First-principles data

Compound & Space group & Case & Functional & Calculated band gap [eV] & observed \\
\hline
GaBAs2 & P-4m2 & - & GLLB-SC & 0.63 & - \\
InBN2 & P-4m2 & +0.5% biaxial strain in the (001) plane & B3LYP & 2.48 & - \\
B1 Ga1 In1 N3 & Imm2, No. 44 & - & revTPSS & 0.95 & - \\
cubic Li$_3$Bi & Fm$\bar{3}$m, No. 225 & - & GW (G₀W₀@PBE) & 0.90 & band gap 0.7 eV (thermal gap) \\
antifluorite Li$_2$S & - & -1.5% (110) biaxial strain & GW (G₀W₀@PBE) & 4.91 & - \\
Au-Cu-In compound AuCuIn & F$\bar{4}$3m, No. 216 & lattice parameters set to AuAgIn values & DFT-PBEsol & 0.00 & - \\
α-GaN & - & uniaxial strain ε = -2% along [0001] & DFT-PBEsol & 1.95 & unstrained GaN (P63mc): band gap 3.4 eV (bulk) \\
layered lithium cobalt dioxide & R$\bar{3}$m & -3% biaxial strain in the (10-10) plane & DFT (r2SCAN) & 1.81 & - \\
fcc Pd & - & under +1.12% shear between [110] and [001] & DFT-PBE & 0.00 & unstrained Pd (Fm-3m): band gap 0 eV (a metal, no gap) \\
Ni-Al compound NiAl & P$\bar{6}$m2, No. 187 & lattice parameters set to TiAl values & DFT-PBE & 0.00 & unstrained NiAl (CsCl structure, Pm-3m): band gap 0 eV (metallic, no gap) \\
LiI & Fm-3m & - & hybrid DFT (HSE06) & 5.68 & band gap 5.9 eV \\
rock-salt SrSe & Fm-3m & +1.5% biaxial strain in the (001) plane & DFT (r2SCAN) & 2.71 & unstrained SrSe (NaCl type, Fm-3m): band gap 3.81 eV (single crystal, 2 K, indirect, X conduction band to Γ valence band) \\
15R-SiC & R3m, No. 160 & - & DFT (LDA) & 1.92 & band gap 3.0 eV (15R, indirect) \\
scandium aluminum nitride Sc$_2$AlN$_3$ & P$\bar{3}$m1, No. 164 & - & hybrid DFT (HSE06) & 1.43 & - \\
cuprite Cu$_2$O & - & at 16 GPa & DFT (r2SCAN) & 1.02 & Cu2O (Pn-3m) at ambient pressure: band gap 2.1 eV (298 K) \\
B1 KCl & - & - & GW (G₀W₀@PBE) & 8.16 & band gap 8.5 eV \\
zinc telluride ZnTe & F$\bar{4}$3m, No. 216 & uniaxial strain ε = +1% along [111] & PBE+D3 & 1.19 & unstrained ZnTe (F-43m): band gap 2.39 eV (2 K) \\
C & R$\bar{3}$m, No. 166 & at 3 GPa & GFN1-xTB (tight binding) & 0.00 & C (phase not stated) at ambient pressure: band gap 5.5 eV (293 K, insulating carbon) \\
wurtzite BN & - & +2% (10$\bar{1}$0) biaxial strain & DFT-PBEsol & 4.90 & unstrained BN (hexagonal, P63/mmc): band gap 5.9 eV \\
C2 Si1 Ti1 & R3m, No. 160 & - & GW (G₀W₀@PBE) & 1.74 & - \\
gray antimony (Sb) & - & at 2 GPa & DFT-PBEsol & 0.00 & Sb (amorphous) at ambient pressure: band gap 0.1 eV \\
AlBN2 & R3m & - & GW (G₀W₀@PBE) & 4.59 & - \\
ε-TiH2 & I4/mmm & at 6 GPa & AM05 & 0.00 & TiH2 (phase not stated) at ambient pressure: band gap 0 eV (a metal, no gap) \\
Li2PdO2 & Immm & -2.25% uniaxial strain along [010], other dimensions held & PBE0@PBE & 3.80 & - \\